Calculated properties

B2 TiRu; PBEsol; atomic volume: 14.1 A^3/atom; vs experiment: volume 14.47 Å³/atom (diffraction)
δ-WN (space group P-6m2); PBEsol; unit-cell edge length a: 2.843 Å; c: 2.886 Å; density: 16.27 g/cm^3; mean distance to the closest neighbouring atom: 2.185 Å; minimum first-shell coordination distance d_min of W: 2.185 Å; maximum first-shell W–neighbour separation r_max: 2.185 Å; vs experiment: a = 2.893, c = 2.826 Å (delta, hexagonal), density 15940 kg/m³, or 15.94 g/cm³ (hexagonal)
LiNa2CuTe2 (lithium sodium copper telluride) (space group No. 187); PET-OMat-S (machine-learned potential); elastic stiffness coefficient c44: 11.34 GPa
MgSiN2 (space group P3m1); PBE; theoretical bandgap: 1.61 eV; vs experiment: MgSiN2 (wurtzite-type superstructure, orthorhombic, Pna21): band gap 5.6 eV (powder, X-ray absorption and emission spectroscopy)
Hf2ZrCN2 (space group No. 5), +2.4% (001) biaxial strain; PBE; DOS within ~0.4 eV of E_F: 0.279 states/eV per atom; average in-plane stress (tensile positive): 11.32 GPa
MoSSe (space group No. 187); PBE+D3(BJ); atomic volume: 18.4 A^3/atom
Al3PAs2 (space group No. 156); GFN1-xTB (tight binding) (remark: without LO-TO splitting); highest-frequency Γ mode without LO–TO splitting: 408 cm^-1
LaLuO3 (lanthanum lutetium oxide) (space group No. 11); MACE-MPA-0 (machine-learned potential) (remark: without LO-TO splitting); highest-frequency Γ mode without LO–TO splitting: 529 cm^-1
NbVO5 (niobium vanadium oxide) (space group No. 8), -2.4% (001) biaxial strain; RPBE; electron band mass: 1.73 m_0
HfNb3Si4 (hafnium niobium silicide) (space group No. 47); PBEsol; unit-cell edge length a: 3.591 Å; unit-cell edge length b: 4.644 Å; c: 7.577 Å; density: 7.485 g/cm^3; mean distance to the closest neighbouring atom: 2.601 Å; minimum first-shell coordination distance d_min of Si: 2.583 Å
Ba2HgGeO5 (space group Pmm2); PBE; DOS within ~0.2 eV of E_F: 0.144 states/eV per atom
Hf5ZrN6 (hafnium zirconium nitride) (space group No. 12); PBE (remark: doubtful: it includes the strain energy of another functional's geometry); formation energy per atom: -1.90 eV/atom
ordered GaAs0.75P0.25 (space group No. 215); r2SCAN; formation energy per atom: -0.46 eV/atom
GeC3O8 (space group No. 5), +1% [100] uniaxial strain; PBEsol; orientationally averaged effective hole mass (harmonic average): 2.030 m_0; strain energy per atom: 0.250 meV per atom; applied uniaxial stress (σ > 0 for tension): 1.294 GPa
BaSrTi2O6 (space group Amm2), +1.5% biaxial strain in the (001) plane; PBE; theoretical bandgap: 1.77 eV; vs experiment: Ba0.5Sr0.5TiO3 (alloy, Pm-3m): optical gap 3.2 eV (film, spin-coated at 8000 rpm on Si, annealed at 850 C, Tauc plot from reflectance)
HfTi3O8 (space group P2); HSEsol; theoretical bandgap: 4.16 eV
ordered AlP0.5As0.5 (space group No. 115), +1.2% (001) biaxial strain; PBE; unit-cell edge length a: 4.020 Å; c: 5.551 Å; density: 2.959 g/cm^3; mean distance to the closest neighbouring atom: 2.428 Å; minimum first-shell coordination distance d_min of As: 2.472 Å; maximum first-shell As–neighbour separation r_max: 2.472 Å
Li6BiAs (space group P4/mmm); PBE; lowest zone-center optical phonon frequency (negative if imaginary): 25.04 cm^-1
Nb-Mo compound NbMo2 (space group No. 164); r2SCAN+rVV10; DOS within ~0.2 eV of E_F: 0.514 states/eV per atom
PbTiO2Te (space group No. 123); PBE; formation energy per atom: -1.28 eV/atom
WMoS2Se2 (space group No. 164), uniaxial strain ∥ [1-100]: +1%, transverse dimensions constant; HSE06@PBE; theoretical bandgap: 0.86 eV; vs experiment: WMoS2Se2 (alloy, P63/mmc): optical gap 1.74 eV (nanostructure, UV-Vis absorbance)
Co-Ag-Al compound Co3Ag3Al2 (space group No. 69); MACE-MPA-0 (machine-learned potential); B_0: 126 GPa
TiGe2S2O4 (space group P1); PBE+U; atomic volume: 18.2 A^3/atom
AgInClBr (space group Amm2); HSE06; theoretical bandgap: 1.96 eV
LaTiO3 (space group P3m1), on the lattice of LaLuO3; rSCAN; magnetic moment per atom: 0.20 μB/atom; vs experiment: unstrained LaTiO3 (phase not stated): saturation moment per atom 0.0014 μB (polycrystal, 4.2 K, weak ferromagnet, approximate value)
Mg3ZnO4 (space group C2/m), -2.4% biaxial strain in the (001) plane; rigid-ion Morse (force field); atomic volume: 9.1 A^3/atom
olivine LiFeAsO4 (space group Pnma); PBEsol (remark: not the ground state); formation energy per atom: -1.44 eV/atom
PdPtGeSi (space group No. 6), at 10 GPa; PBE; unit-cell edge length a: 5.614 Å; unit-cell edge length b: 3.541 Å; c: 6.068 Å; density: 11.07 g/cm^3; mean distance to the closest neighbouring atom: 2.442 Å; minimum first-shell coordination distance d_min of Pt: 2.411 Å
Ba2AlTaO6 (space group P4/mmm), +3.6% shear strain between [100] and [001]; PBEsol (remark: doubtful); orientationally averaged effective hole mass (harmonic average): 1.323 m_0
Ti2CN (space group No. 166), +3% (0001) biaxial strain; r2SCAN; DOS within ~0.2 eV of E_F: 0.326 states/eV per atom; mean Fermi velocity ⟨v_F⟩: 5.946 10⁵ m/s; strain energy per atom: 31.83 meV per atom; average in-plane stress (tensile positive): 16.73 GPa
CSi3 (space group No. 115); LDA (remark: without LO-TO splitting); highest-frequency Γ mode without LO–TO splitting: 633 cm^-1
V11MnB6C2 (space group No. 10); PBE; magnetic moment per atom: 0.00 μB/atom